{"formula": "rhombohedral lanthanum aluminate", "sg": "R-3c", "case": "-3% biaxial strain in the (0001) plane", "measured": "unstrained LaAlO3 (perovskite, R-3c): static permittivity 23 (ceramic, at microwave frequency)", "xc": "r²SCAN+D3(BJ)-ATM", "total (electronic + ionic) dielectric constant": 24.5}
{"formula": "LiHgBiF6", "sg": "P3", "xc": "DFT (r2SCAN)", "remark": "doubtful: two programs disagree under PBEsol", "total (electronic + ionic) dielectric constant": 35.6}
{"formula": "RbCd4P2Bi", "sg": "R-3m", "xc": "PET-MAD-S 1.6 (machine-learned potential)", "E_form [eV per atom]": -0.26}
{"formula": "Fe3GaAl2", "sg": "P4/mmm", "xc": "DFT-LDA", "E_form [eV per atom]": -0.38}
{"formula": "NaSrTeI", "sg": "R3m", "xc": "DFT (r2SCAN)", "hole effective mass (harmonic mean over directions) [mₑ]": 0.893}
{"formula": "V4Cr", "sg": "R-3m", "case": "at 12 GPa", "xc": "DFT (PBEsol)", "cell volume per atom [Å3/atom]": 11.9}
{"formula": "CaScCu2Al2", "sg": "P-3m1", "xc": "LAK", "DOS within ~0.2 eV of EF [states/eV per atom]": 0.429}
{"formula": "Sc5AgSe8", "sg": "F-43m", "xc": "DFT (r2SCAN)", "hole effective mass (harmonic mean over directions) [mₑ]": 0.681}
{"formula": "YbPdAg4", "sg": "F-43m", "xc": "r²SCAN+SOC", "calculated band gap Eg [eV]": 0.00}
{"formula": "Pt2CuZn", "sg": "P4/mmm", "xc": "MACE-MPA-0 (machine-learned potential)", "remark": "without LO-TO splitting", "highest optical phonon frequency at Γ [cm-1]": 189}
{"formula": "ordered AlP0.75Sb0.25", "sg": "R3m", "case": "+1.2% uniaxial strain along [0001]", "xc": "DFT (r2SCAN)", "lattice constant a [Å]": 3.977, "lattice parameter c [Å]": 39.74, "volumetric mass density [g/cc]": 2.952, "mean distance to the closest neighbouring atom [Å]": 2.412, "shortest Sb nearest-neighbour distance [Å]": 2.563, "longest Sb–X distance (X = first-shell neighbor) [Å]": 2.672}
{"formula": "Li2O (lithium oxide)", "sg": "P42/mnm", "case": "+2% biaxial strain in the (001) plane", "measured": "unstrained Li2O (antifluorite, Fm-3m): highest zone-centre phonon 520 cm⁻¹ (powder, Raman spectroscopy)", "xc": "DFT (PBEsol)", "remark": "without LO-TO splitting", "highest optical phonon frequency at Γ [cm-1]": 667}
{"formula": "CrTiSi3C5", "sg": "P3m1", "case": "+1% biaxial strain in the (0001) plane", "xc": "hybrid DFT (HSE06)", "total magnetic moment per atom [μ_B/atom]": 0.20}
{"formula": "Sc3NiCu2", "sg": "Cmmm", "case": "+1.5% biaxial strain in the (001) plane", "xc": "r²SCAN+rVV10", "cell volume per atom [Å3/atom]": 16.5}
{"formula": "rock-salt calcium oxide", "sg": "Fm-3m", "measured": "static permittivity 11.8 (283 K, at 2 MHz)", "xc": "DFT-LDA", "total (electronic + ionic) dielectric constant": 14.9}
{"formula": "CaPtAs", "sg": "P-6m2", "xc": "hybrid DFT (HSE06)", "remark": "doubtful: it includes the strain energy of another functional's geometry", "E_form [eV per atom]": -1.13}
{"formula": "NiPtAl2", "sg": "P4/mmm", "case": "+1.6% uniaxial strain along [001], other dimensions held", "xc": "hybrid DFT (HSE06)", "minimum optical phonon frequency ω_min at the Γ point (imaginary modes negative) [cm-1]": 82.63}
{"formula": "SnGe4Se4Te", "sg": "R3m", "xc": "DFT (r2SCAN)", "remark": "doubtful: the gap is so narrow that the bands may be inverted", "effective mass of electrons [mₑ]": 0.24}
{"formula": "ordered Mg0.2Zn0.8Te", "sg": "R-3m", "xc": "optB86b-vdW+U", "DOS within ~0.2 eV of EF [states/eV per atom]": 0.376}
{"formula": "SrNi2Cd", "sg": "R-3m", "xc": "DFT (r2SCAN)", "minimum optical phonon frequency ω_min at the Γ point (imaginary modes negative) [cm-1]": 63.29}
{"formula": "Ti2NiB2", "sg": "P4/mbm", "xc": "hybrid DFT (HSE06)", "remark": "doubtful: it includes the strain energy of another functional's geometry", "E_form [eV per atom]": -0.79}
{"formula": "K2NaPO4", "sg": "I-4", "xc": "hybrid DFT (HSE06)", "calculated lowest direct bandgap [eV]": 6.053}
{"formula": "HfNb2C2N", "sg": "P3m1", "xc": "DFT (r2SCAN)", "E_form [eV per atom]": -1.08}
{"formula": "stannite Ag2CdGeSe4", "sg": "I-42m", "xc": "DFT (r2SCAN)", "cell volume per atom [Å3/atom]": 26.4}
{"formula": "GeSb", "sg": "Fm-3m", "case": "on the lattice of AuSb", "xc": "DFT (r2SCAN)", "calculated band gap Eg [eV]": 0.00}
{"formula": "HfTiMoCu", "sg": "P4mm", "xc": "DFT (PBEsol)", "bulk resistivity at room temperature [micro-ohm cm]": 27.5}
{"formula": "Li2PtSb", "sg": "F-43m", "xc": "r²SCAN-L", "cell volume per atom [Å3/atom]": 15.9}
{"formula": "CsKGe2F6", "sg": "Pm", "xc": "DFT (PBEsol)", "total (electronic + ionic) dielectric constant": 8.9}
{"formula": "Y4ZrAl5", "sg": "P4/mmm", "xc": "DFT (r2SCAN)", "cell volume per atom [Å3/atom]": 22.6}
{"formula": "rock-salt lanthanum antimonide", "sg": "Fm-3m", "measured": "volume 34.17 Å³/atom (diffraction)", "xc": "DFT-LDA", "cell volume per atom [Å3/atom]": 32.8}
{"formula": "CsKPdCl4", "sg": "Pmmm", "case": "+3% biaxial strain in the (001) plane, other dimensions held", "xc": "DFT-LDA", "strain energy per atom [meV atom⁻¹]": 7.036, "average in-plane stress (tensile positive) [GPa]": 1.162}
{"formula": "BiSbAlS4Br", "sg": "Cm", "case": "-0.8% biaxial strain in the (001) plane", "xc": "HSE06+D3(BJ)", "calculated lowest direct bandgap [eV]": 2.223, "strain energy per atom [meV atom⁻¹]": 0.923, "average in-plane stress (tensile positive) [GPa]": -0.861}